Computed values

SrMg2In in F-43m / HISS / calculated bandgap: 0.0 eV
HfZrTiTeSe5 in P1 / HSE06+D3(BJ) / calculated bandgap: 0.2 eV
LiTiRhPb in F-43m, under an applied pressure of 5 GPa / DD-r2SCANH / calculated bandgap: 1.4 eV
K2HgPbO4 in P2/m / EV93 / calculated bandgap: 0.5 eV
Al3PAsSb in C222, uniaxial strain ∥ [010]: -3%, transverse dimensions constant / B3PW91 / calculated bandgap: 2.0 eV
Sc2Ag3 in I4/mmm / HSE06 / calculated bandgap: 0.0 eV
Sr2CrNbO6 in C2/m, +1% strain applied along the [010] axis / CAM-B3LYP (remark: not the ground state) / calculated bandgap: 6.6 eV [experiment: unstrained Sr2CrNbO6 (Fm-3m): band gap 2.36 eV (diffuse reflectance)]
InAl2S3 in C2/m / PBEsol+D3(BJ) / calculated bandgap: 1.6 eV
K3AuSeS in R3c / LDA / calculated bandgap: 2.3 eV
Ga3BP4 in R3m, under an applied pressure of 5 GPa / PBEsol / calculated bandgap: 0.7 eV
ordered AlP0.8Sb0.2 in I-4 / PBEsol0 / calculated bandgap: 2.6 eV
GaAl5PAs5 in P3m1, -1.2% equibiaxial strain in (0001) / SCAN / calculated bandgap: 1.6 eV
Cs2MoOF5 in I4mm / HSE06 / calculated bandgap: 3.3 eV
ordered In0.5Ga0.5As0.75Sb0.25 in P3m1, uniaxial strain ∥ [1-100]: +1.6%, transverse dimensions constant / r2SCAN / calculated bandgap: 0.0 eV
AlBN2 in Pmc2_1 / LC-ωPBE / calculated bandgap: 10.9 eV
GaAl2BP4 in R3m, +1.2% equibiaxial strain in (0001) / rev-vdW-DF2 / calculated bandgap: 0.9 eV
La2Zn2GeSn in Amm2 / HSE06 / calculated bandgap: 0.0 eV
YNbO4 in I4_1/amd, shear strain of +3% between the [100] and [001] directions / HSE06 / calculated bandgap: 5.6 eV [experiment: unstrained YNbO4 (C2/c): band gap 4.1 eV (powder, absorption edge and luminescence excitation)]
Co2AlSi in Fm-3m, +0.8% equibiaxial strain in (110) / HSE06 / calculated bandgap: 0.0 eV
PbMg4SeTe4 in I4/mmm / HISS+SOC / calculated bandgap: 1.1 eV
TiHfNiAu in P4mm, in the TiTaNiAu lattice / HSE06 / calculated bandgap: 0.0 eV
ordered In0.2Al0.8Sb0.2As0.8 in R3m, +1% (11-20) biaxial strain, out-of-plane dimension fixed / PBEsol / calculated bandgap: 0.4 eV
MoPd3Se8 in R-3 / HSE06 / calculated bandgap: 0.0 eV
Cs2PdBr4 in I4/mmm / PBEsol+DMFT / calculated bandgap: 1.9 eV
Hf2SnS3Se3 in P3m1 / DD-RSH-CAM+SOC / calculated bandgap: 0.8 eV
InGa5P3Sb3 in P3m1, under an applied pressure of 1 GPa / rVV10 / calculated bandgap: 0.0 eV
BeCd2S3 in P-3m1 / HSE06 / calculated bandgap: 1.2 eV
ordered Zn0.5Cd0.5S0.25Se0.5Te0.25 in Cm / HSE06 / calculated bandgap: 1.4 eV
Zr6Ta3Ir2Rh in Cmmm, +1.5% equibiaxial strain in (100) / r2SCAN / calculated bandgap: 0.0 eV
Hg3BeSe2Te2 in Pmm2 / SOGGA / calculated bandgap: 0.0 eV
KIrSe2 in R-3m / HSE06 / calculated bandgap: 2.0 eV
Sc2RhNi in P4/mmm / HSE06 / calculated bandgap: 0.0 eV